1. LiSb3O4F2 (space group Amm2): r2SCAN volume 15.8 Å³/atom
2. ZnNi2Sc3 (space group P4/mmm): HSE06 volume 16.7 Å³/atom
3. ZnCs2Cl2F3 (space group Cmmm): HSE03 volume 23.8 Å³/atom
4. HgF2 (mercuric fluoride) (space group Pnma): HSE06 volume 13.9 Å³/atom [measured: HgF2 (Fm-3m): volume 14.17 Å³/atom (diffraction)]
5. chalcopyrite ZnSnP2 (space group I-42d): LDA volume 21.6 Å³/atom
6. AlIn2Ca3 (space group P4/mmm): PBEsol volume 26.4 Å³/atom
7. Zn5CuIr2 (space group I4/mmm): SG4 volume 13.2 Å³/atom
8. ZnO (zinc oxide) (space group P3m1), -2.4% biaxial strain in the (0001) plane: Tersoff (force field) volume 11.5 Å³/atom [measured: unstrained ZnO (P63mc): volume 11.90 Å³/atom (293 K, diffraction)]